RbK2TbV2O8 (P-3m1)
functional: DFT (r2SCAN)
average volume per atom: 16.8 Å^3/atom
experiment: volume 17.04 Å³/atom (diffraction)

KLi2Bi3Se6 (C2/m)
functional: r2SCAN+rVV10
average volume per atom: 26.4 Å^3/atom

Y8CP3S4 (No. 166)
functional: DFT (r2SCAN)
average volume per atom: 21.4 Å^3/atom

C10H18O3 (No. 2)
functional: r2SCAN+rVV10
average volume per atom: 7.7 Å^3/atom

potassium lithium tantalum oxide K2LiTaO4 (No. 82)
functional: DFT (r2SCAN)
average volume per atom: 16.3 Å^3/atom

copper nickel gallium sulfide Cu2NiGaS4 (No. 121)
functional: DFT (r2SCAN)
average volume per atom: 17.9 Å^3/atom

Mg6AuZn5 (P2/m)
functional: DFT (r2SCAN)
average volume per atom: 17.3 Å^3/atom

Sm2Cr2Fe15 (R-3m)
functional: DFT (r2SCAN)
average volume per atom: 13.9 Å^3/atom

Ni-Ir-Ga compound NiIr5Ga4 (No. 123)
functional: DFT (r2SCAN)
average volume per atom: 13.6 Å^3/atom

Sr3Ca2(PO4)3F (No. 1)
functional: DFT (r2SCAN)
average volume per atom: 13.5 Å^3/atom

copper magnesium aluminum telluride Cu2MgAlTe4 (No. 121)
functional: r2SCAN+rVV10
average volume per atom: 28.0 Å^3/atom

radium nickel protactinium oxide Ra2NiPaO6 (No. 225)
functional: r2SCAN+U
average volume per atom: 15.1 Å^3/atom